Task: estimate the HSE06 result for SrCaPb in Pnma.
Answer: a-axis lattice thermal conductivity at 300 K (BTE, HSE06) 1.27 W/m·K, lattice contribution to the thermal conductivity along b at 300 K (Boltzmann transport, HSE06 hybrid functional) 1.45 W/m·K, c-axis κl at T = 300 K obtained by solving the BTE at the HSE06 level 1.26 W/m·K, thermal-conductivity-weighted median phonon mean free path at 300 K from HSE06 BTE calculations 21.4 nm, direction-averaged LTC in the isotopically pure limit at 300 K (phonon BTE at the HSE06 level) 1.34 W/m·K and relative weight of the four-phonon channel in the scattering of phonons that carry heat, from HSE06-based Boltzmann transport at 300 K 11.0 %

Task: estimate the HSE06 result for CuMgInTe3 in Cm.
Answer: a-axis lattice thermal conductivity at 300 K (BTE, HSE06) 5.00 W/m·K, lattice contribution to the thermal conductivity along b at 300 K (Boltzmann transport, HSE06 hybrid functional) 6.91 W/m·K, c-axis κl at T = 300 K obtained by solving the BTE at the HSE06 level 4.90 W/m·K, thermal-conductivity-weighted median phonon mean free path at 300 K from HSE06 BTE calculations 106.1 nm, direction-averaged LTC in the isotopically pure limit at 300 K (phonon BTE at the HSE06 level) 5.76 W/m·K and relative weight of the four-phonon channel in the scattering of phonons that carry heat, from HSE06-based Boltzmann transport at 300 K 17.0 %

Task: estimate the HSE06 result for Bi2NiO6 in P42/mnm (remark: without scattering by spins).
Answer: a-axis lattice thermal conductivity at 300 K (BTE, HSE06) 12.12 W/m·K, lattice contribution to the thermal conductivity along b at 300 K (Boltzmann transport, HSE06 hybrid functional) 12.12 W/m·K, c-axis κl at T = 300 K obtained by solving the BTE at the HSE06 level 13.80 W/m·K, direction-averaged LTC in the isotopically pure limit at 300 K (phonon BTE at the HSE06 level) 12.74 W/m·K and highest principal lattice thermal conductivity at 300 K from the Peierls–Boltzmann equation with the HSE06 hybrid functional 13.80 W/m·K

Q: What does HSE06 give for NaCa3RuO6 in R-3c (remark: without scattering by spins)?
A: The a-axis lattice thermal conductivity at 300 K (BTE, HSE06) is 4.00 W/m·K, the lattice contribution to the thermal conductivity along b at 300 K (Boltzmann transport, HSE06 hybrid functional) is 4.00 W/m·K, the c-axis κl at T = 300 K obtained by solving the BTE at the HSE06 level is 4.99 W/m·K, the direction-averaged LTC in the isotopically pure limit at 300 K (phonon BTE at the HSE06 level) is 4.35 W/m·K and the highest principal lattice thermal conductivity at 300 K from the Peierls–Boltzmann equation with the HSE06 hybrid functional is 4.99 W/m·K.

Q: What does HSE06 give for LuSc(BO3)2 in R-3?
A: The a-axis lattice thermal conductivity at 300 K (BTE, HSE06) is 10.23 W/m·K, the lattice contribution to the thermal conductivity along b at 300 K (Boltzmann transport, HSE06 hybrid functional) is 10.23 W/m·K, the c-axis κl at T = 300 K obtained by solving the BTE at the HSE06 level is 8.30 W/m·K, the thermal-conductivity-weighted median phonon mean free path at 300 K from HSE06 BTE calculations is 66.3 nm, the direction-averaged LTC in the isotopically pure limit at 300 K (phonon BTE at the HSE06 level) is 9.73 W/m·K and the relative weight of the four-phonon channel in the scattering of phonons that carry heat, from HSE06-based Boltzmann transport at 300 K is 4.7 %.

Q: What does HSE06 give for MgNiGe2O6 in C2/c (remark: without scattering by spins)?
A: The a-axis lattice thermal conductivity at 300 K (BTE, HSE06) is 9.60 W/m·K, the lattice contribution to the thermal conductivity along b at 300 K (Boltzmann transport, HSE06 hybrid functional) is 9.15 W/m·K, the c-axis κl at T = 300 K obtained by solving the BTE at the HSE06 level is 15.32 W/m·K, the direction-averaged LTC in the isotopically pure limit at 300 K (phonon BTE at the HSE06 level) is 11.94 W/m·K and the highest principal lattice thermal conductivity at 300 K from the Peierls–Boltzmann equation with the HSE06 hybrid functional is 17.05 W/m·K.

Q: What does HSE06 give for GdVO4 in I41/amd (remark: without scattering by spins)?
A: The a-axis lattice thermal conductivity at 300 K (BTE, HSE06) is 7.10 W/m·K, the lattice contribution to the thermal conductivity along b at 300 K (Boltzmann transport, HSE06 hybrid functional) is 7.10 W/m·K, the c-axis κl at T = 300 K obtained by solving the BTE at the HSE06 level is 8.93 W/m·K, the direction-averaged LTC in the isotopically pure limit at 300 K (phonon BTE at the HSE06 level) is 7.74 W/m·K and the highest principal lattice thermal conductivity at 300 K from the Peierls–Boltzmann equation with the HSE06 hybrid functional is 8.93 W/m·K.
When GdVO4 (I41/amd) is measured, the thermal conductivity is 8.5 W/(m K) (in the basal plane, 295 K, quasi-one-dimensional flash method) and the thermal conductivity is 9.5 W/(m K) (single crystal, along c, undoped, approximate literature average).

Task: estimate the HSE06 result for MgCdGe2P4 in I-4.
Answer: a-axis lattice thermal conductivity at 300 K (BTE, HSE06) 14.79 W/m·K, lattice contribution to the thermal conductivity along b at 300 K (Boltzmann transport, HSE06 hybrid functional) 14.79 W/m·K, c-axis κl at T = 300 K obtained by solving the BTE at the HSE06 level 14.11 W/m·K, thermal-conductivity-weighted median phonon mean free path at 300 K from HSE06 BTE calculations 318.6 nm, direction-averaged LTC in the isotopically pure limit at 300 K (phonon BTE at the HSE06 level) 15.24 W/m·K and relative weight of the four-phonon channel in the scattering of phonons that carry heat, from HSE06-based Boltzmann transport at 300 K 8.6 %